First-principles data

InO4V (Cmcm); PBEsol; formation energy: -2.09 eV/atom
powellite (CaMoO4); MS2; formation energy: -2.59 eV/atom; vs lab value: formation enthalpy -1541.4 kJ/mol (single crystal, 298 K)
I4Si (Pa-3); PBE; formation energy: -0.38 eV/atom; vs lab value: formation enthalpy -189.5 kJ/mol (298 K)
TiOCl (Pmmn); rVV10, Reuss's bound, as under hydrostatic pressure; bulk modulus: 34 GPa; vs lab value: bulk modulus 31 GPa (orthorhombic layered oxyhalide, ambient-pressure phase, 300 K, synchrotron x-ray powder diffraction)